Compound  Space group  System  Functional  Remark  Result  observed
MgCdPt2O6  R3  -  r²SCANh  -  calculated smallest direct gap 2.051 eV  -
rhombohedral Sr3VBiO8  R3m  -  HISS  -  calculated smallest direct gap 4.553 eV  -
3R-Lu2CCl2  -  1.5 GPa  MS1  -  calculated smallest direct gap 1.227 eV  -
monoclinic ScTaO4  P2/c  with the lattice vectors of ScBiO4  vdW-DF3-opt1  -  calculated smallest direct gap 3.744 eV  -
Sr2AlTaO6  I4/m  on the lattice of Sr2AlBiO6  r2SCAN  doubtful  calculated smallest direct gap 4.018 eV  -
orthorhombic InGaS3  Cmc21  (010)-plane biaxial strain: +0.75%  HSE06+D3  -  calculated smallest direct gap 2.921 eV; energy relative to the unstrained cell 1.015 meV/atom; mean in-plane stress, positive in tension 1.022 GPa  unstrained InGaS3 (P61): band gap = 2.73 eV (imaging spectroscopic ellipsometry)
tetragonal SnHg4Se4Te  I-4m2  -  HISS  doubtful  calculated smallest direct gap 0.688 eV  -
tetragonal Mg3BN3  P4/mmm  -  M06  -  calculated smallest direct gap 2.644 eV  -